crystal & space group & system & functional & remark & result & measured \\
\hline
NiCo$_{2}$Pd & P2$_{1}$/m & - & PET-OMat-S (machine-learned potential) & - & E$_{form}$ 0.0 eV atom⁻¹ & - \\
ZnCa$_{2}$O$_{3}$ & Immm & (001) in-plane biaxial strain of +3.6% & DFT-PBE & - & energy relative to the unstrained structure 22.93 meV per atom; mean biaxial stress (tension positive) 7.829 GPa & - \\
Ga$_{2}$Al$_{2}$SiO$_{8}$ & C2/m & - & DFT-PBEsol & - & average distance from the Al site to its 6 nearest neighbors 1.917 Å & - \\
SnO & - & sheet, +3% biaxial strain in its plane & DFT (LDA) & - & theoretical minimum direct band gap 2.430 eV & - \\
AlMgNi$_{6}$C$_{2}$ & P4/mmm & - & MACE-MPA-0 (machine-learned potential) & without LO-TO splitting & top zone-centre optical mode 597 cm^-1 & - \\
CaBa$_{3}$Cl$_{8}$ & Pm$\bar{3}$m & - & PET-MAD-S 1.6+D3(BJ) (machine-learned potential) & - & aggregate compressional wave velocity V$_{P}$ 4.004 km/s; v$_{t}$ (polycrystal) 1.930 km/s; Debye temperature derived from elastic moduli 207.1 K & - \\
AlGaAsSb & R3m & +2% (0001) biaxial strain, out-of-plane dimension fixed & PBE+D3(BJ) & - & energy relative to the unstrained structure 8.693 meV per atom; mean biaxial stress (tension positive) 2.534 GPa & - \\
CdIrTh & P$\bar{6}$2m & - & DFT-PBEsol & - & E$_{form}$ -0.6 eV atom⁻¹ & - \\
hcp Zr & - & - & DFT-PBE & - & bulk elastic modulus 94 GPa & bulk modulus = 95.3 GPa (hcp, 298 K, self-consistent average of single-crystal elastic constants) \\
rock-salt VH & Fm-3m & - & SevenNet-0 (machine-learned potential) & - & E$_{form}$ -0.2 eV atom⁻¹ & - \\
Pd & - & - & GFN1-xTB (tight binding) & - & mean atomic volume 16 Å^3/atom & volume = 14.71 Å³/atom (diffraction) \\
LaBiAl2O6 & P4/mmm & - & DFT-PBE & - & E$_{form}$ -2.6 eV atom⁻¹ & - \\
NbHfCN & P4/mmm & - & rSCAN & - & near-Fermi-level density of states (DOS, window half-width ≈ 0.2 eV) 0.344 states/eV per atom; mean carrier speed at the Fermi energy 8.194 10⁵ m/s & - \\
Li$_{2}$MgSiO$_{4}$ & P$\bar{3}$m1 & - & SevenNet-0 (machine-learned potential) & - & mean atomic volume 11 Å^3/atom & Li2MgSiO4 (P21/c): volume = 10.51 Å³/atom (diffraction) \\
beta-BiI & C2/m & +3.6% (100) biaxial strain, out-of-plane dimension fixed & r²SCAN+D3(BJ) & - & theoretical electronic band gap 0.7 eV & unstrained BiI (C2/m): band gap = 0.09 eV (ARPES) \\
MgZnO2 & P-4m2 & - & PET-MAD-S 1.6 (machine-learned potential) & - & mean atomic volume 12 Å^3/atom & - \\
InNaO & P4/mmm & +1.5% biaxial strain in the (001) plane, other dimensions held & DFT-PBE & - & mean nearest-neighbour distance 2.321 Å; minimum first-shell coordination distance d$_{min}$ of O 2.256 Å; longest O bond length in the first coordination shell 2.452 Å & - \\
In$_{4}$AsSb$_{3}$ & R3m & - & SevenNet-0 (machine-learned potential) & - & E$_{form}$ -0.1 eV atom⁻¹ & - \\
Pt & - & - & DFT-PBE & - & electronic density of states at the Fermi level N(E$_{F}$) 2.096 states/eV per atom; mean carrier speed at the Fermi energy 3.826 10⁵ m/s; G$_{Hill}$ 54.60 GPa; Young's modulus E in the Hill approximation 152.5 GPa; elastic constant C$_{11}$ 302.4 GPa; elastic constant C$_{12}$ 217.9 GPa & shear modulus = 64 GPa (approximate, sample dependent), Young's modulus = 165 GPa (fcc, 298 K, annealed), C11 = 346.7 GPa (single crystal, 300 K), C12 = 251 GPa (cubic, single crystal, 298 K) \\
Bi$_{5}$SbTe$_{9}$ & - & two-dimensional (2D) nanosheet, under an in-plane biaxial strain of +0.5% & MACE-MPA-0 (machine-learned potential) & - & energy relative to the unstrained structure 0.346 meV per atom; average in-plane stress (tensile positive) 0.324 N/m & - \\
SiPCl & P1 & uniaxially strained by +1.6% along [001] & r²SCAN+D3(BJ) & doubtful & electron effective mass m* 0.81 m_e & - \\
RuCoIr2Si8 & P2/m & at 2.5 GPa & optB88-vdW & - & mean atomic volume 15 Å^3/atom & - \\
ScGaNAs & P3m1 & with the lattice vectors of GaAlNAs & DFT-PBEsol & - & near-Fermi-level density of states (DOS, window half-width ≈ 0.2 eV) 0.138 states/eV per atom & - \\
Au2AgIn2 & P3m1 & at 2 GPa & PBE+D3(BJ) & - & unit-cell parameter a 3.026 Å; c 24.84 Å; density ρ 12.33 g/cc; mean nearest-neighbour distance 2.931 Å; minimum first-shell coordination distance d$_{min}$ of Au 2.837 Å; longest Au bond length in the first coordination shell 3.039 Å & - \\
InCe$_{3}$O & Pm$\bar{3}$m & - & r²SCAN+rVV10 & - & magnetization M 0.6 μ_B/atom & - \\
Cd$_{3}$MnO$_{4}$ & Pm$\bar{3}$m & - & PET-OMat-S (machine-learned potential) & not the ground state & lowest zone-center optical phonon frequency (negative if imaginary) 88.34 cm^-1 & - \\
Bi$_{2}$Cu$_{3}$Ag$_{3}$ & Pmm2 & - & DFT-PBE & - & mean atomic volume 19 Å^3/atom & - \\
TaWN2 & Pmm2 & -0.5% biaxial strain in the (010) plane & MACE-MPA-0 (machine-learned potential) & - & mean atomic volume 10 Å^3/atom & - \\
Ge$_{3}$SO$_{6}$ & Cmcm & - & DFT (LDA) & - & theoretical electronic band gap 2.7 eV & - \\
Fe$_{2}$BaS$_{4}$ & P6$_{3}$22 & uniaxially strained by -2% along [11$\bar{2}$0] & PET-OMat-S (machine-learned potential) & - & mean atomic volume 24 Å^3/atom & - \\
Cs2RbTaO8 & I-42m & +3% biaxial strain in the (001) plane & DFT (LDA) & - & unit-cell parameter a 7.421 Å; c 7.561 Å; density ρ 5.265 g/cc; mean nearest-neighbour distance 1.860 Å; minimum first-shell coordination distance d$_{min}$ of Cs 2.946 Å; longest Cs bond length in the first coordination shell 3.383 Å & - \\
BiTlSe$_{2}$ & R$\bar{3}$m & - & DFT (r2SCAN) & - & electron effective mass m* 0.13 m_e & - \\